When monoclinic Sn3Ge5Si4 [#8] is calculated with r²SCAN, the lattice constant a is 15.29 Å, the cell length b is 4.092 Å and the cell length c is 9.804 Å.
When a silver-on-palladium substitution (Ag_Pd) in orthorhombic Sc5Pd4Si6 [#71] (doped with 12.5% silver) is calculated with r²SCAN, the lattice constant a is 3.988 Å, the cell length b is 9.513 Å, the cell length c is 13.21 Å, the average bond length at the dopant site (11 nearest neighbors) is 2.850 Å and the relative change in volume per atom is 0.605 %.
When a selenium-on-chlorine substitution (Se_Cl) (site 2 of 4) in monoclinic ordered Ga0.5Al0.5Cl2 [#14] (1 out of 16) is calculated with r²SCAN+rVV10, the lattice constant a is 7.092 Å, the cell length b is 9.439 Å, the cell length c is 11.67 Å, the average nearest-neighbor distance at the doped site is 2.355 Å and the relative change in volume per atom is 0.549 %.
When an oxygen-on-nitrogen substitution (O_N) (site 2 of 2) in orthorhombic Mo4N3 [#44] (doped with 11.1% oxygen) is calculated with r²SCAN, the lattice constant a is 2.848 Å, the cell length b is 7.113 Å, the cell length c is 7.541 Å, the average bond length at the dopant site (6 nearest neighbors) is 2.249 Å and the relative change in volume per atom is 0.602 %.
We ran r²SCAN+rVV10 on trigonal Mo2SnS6 [#156] and found that its lattice constant a is 3.313 Å and its cell length c is 18.47 Å.
We ran r²SCAN on orthorhombic ordered Hf0.25Ti1.75N [#44] and found that its lattice constant a is 6.108 Å, its cell length b is 6.989 Å and its cell length c is 7.128 Å.
When an indium-on-iron substitution (In_Fe) in cubic Co2FeAl [#225] (1 out of 8) is calculated with r²SCAN, the lattice constant a is 5.697 Å, the average bond length at the dopant site (8 nearest neighbors) is 2.550 Å and the relative change in volume per atom is 2.027 %.
When Cr substituting for V in B2 VRu [Pm-3m] (6.25% Cr) is calculated with PBEsol, the lattice constant a is 2.971 Å, the average bond length at the dopant site (8 nearest neighbors) is 2.632 Å and the relative change in volume per atom is 0.062 %.
We ran r²SCAN on a zinc-on-aluminum substitution (Zn_Al) (next to 12 Al) in cubic AuAl7 [#225] (1 out of 56) and found that its lattice constant a is 7.981 Å, its average bond length at the dopant site (12 nearest neighbors) is 2.813 Å and its relative change in volume per atom is -0.005 %.
When Ta substituting for W (site 1 of 3) in WSe2 [P-6m2] (1 in 12) is calculated with r²SCAN+rVV10, the lattice constant a is 3.319 Å, the cell length c is 26.25 Å, the average bond length at the dopant site (6 nearest neighbors) is 2.562 Å and the relative change in volume per atom is 0.051 %.
We ran PBEsol on a calcium-on-sodium substitution (Ca_Na) in alpha-sodium monouranate (1 out of 8) and found that its lattice constant a is 5.698 Å, its cell length b is 9.752 Å, its cell length c is 3.491 Å, its average bond length at the dopant site (7 nearest neighbors) is 2.418 Å and its relative change in volume per atom is 0.087 %.
We ran HSE06 on scheelite-type calcium molybdenum oxide and found that its lattice constant a is 5.240 Å, its cell length c is 11.46 Å, its mass density is 4.222 g cm⁻³, its ⟨dNN⟩ is 1.879 Å and its minimum nearest-neighbour distance is 1.762 Å. In the lab, CaMoO4 (I41/a) shows a = 5.225, c = 11.432 Å (powellite, synthetic, annealed at 1000 C) and a density of 4.256 g/cm³ (scheelite, 298 K, X-ray diffraction).
We ran r²SCAN on Sr3Bi2 [R-3] and found that its lattice constant a is 9.932 Å and its cell length c is 21.32 Å.
We ran HSE06 on orthorhombic perovskite scandium chromite (remark: not the ground state) and found that its lattice constant a is 5.337 Å, its cell length b is 7.407 Å, its cell length c is 5.020 Å, its mass density is 4.851 g cm⁻³, its ⟨dNN⟩ is 1.985 Å and its minimum nearest-neighbour distance is 1.951 Å. Experimentally, it has a = 5.361, b = 7.385, c = 5.03 Å (1.5 K, neutron powder diffraction, on the paper's own axes).
When a bromine-on-nitrogen substitution (Br_N) in NaCl-type gallium mononitride (1 out of 27) is calculated with r²SCAN, the lattice constant a is 4.285 Å, the average bond length at the dopant site (6 nearest neighbors) is 2.407 Å and the relative change in volume per atom is 4.899 %.
When 2H-molybdenum(IV) telluride is calculated with r²SCAN+rVV10, the lattice constant a is 3.547 Å and the cell length c is 14.22 Å. When it is measured, a = 3.52, c = 13.97 Å (hexagonal).